Simulation summary

Be2 P4 Si1 Sn1 (space group I4̄) | r2SCAN | calculated band gap: 1.2 eV
Mn3V2O8 (space group Cmce) | r2SCAN | bulk modulus: 113 GPa; vs measured: bulk modulus = 116 GPa (high-pressure XRD to 12 GPa)
MAX-phase Ti₂GeC | anisotropic Eliashberg theory in r2SCAN | superconducting temperature by anisotropic Eliashberg theory in r2SCAN, with any correction for spin-orbit coupling: 0.5 K
Au2 Ga2 In1 (space group P6₃/mmc) | r2SCAN, with independent particles | film's extinction coefficient k at 193 nm: 1.62 | film's refractive index n at 193 nm: 0.94 | thickness for an optical density of 3 at 193 nm: 70 nm
Sr2IrAl (space group R3m) | optB86b-vdW | density: 5.11 g/cm³ | energy above competing phases: 20 meV/atom | states at Fermi level: 0.65 per eV per atom
arsenic(III) telluride (space group P2₁/c) | r2SCAN+rVV10 | density: 5.74 g/cm³ | energy above competing phases: 23 meV/atom | cohesive energy: 2.71 eV/atom; vs measured: density = 6.1 g/cm³; As2Te3 (C2/m): cohesive energy = 2.64 eV per atom (heats of formation)
BiTiNbO6 (space group P1), (1-11) surface | r2SCAN+rVV10 | surface energy: 0.8 J/m2
SrPd3P2 (space group C2/m) | r2SCAN, with independent particles | film's extinction coefficient k at 248 nm: 1.47 | film's refractive index n at 248 nm: 1.98
Li1 Mo1 S2 (space group P1̄) | r2SCAN | shear modulus: 57 GPa | Young's modulus: 139 GPa
Se1 Ta3 (space group P4/nmm), (0 0 1) slab | r2SCAN+rVV10 | surface energy: 0.3 J/m2
NiAs-type scandium monotelluride | r2SCAN+rVV10 | shear modulus: 39 GPa | Young's modulus: 98 GPa
MgCoZn (space group P-4m2) | PBEsol | phonon-limited resistivity at 300 K along the best direction: 14.31 μΩ cm | mean spin polarisation of a current that phonons alone scatter: 76 % | size of the mean spin polarisation of a current that phonons alone scatter: 76 % | largest spin polarisation along any direction of a current that phonons alone scatter: 78 %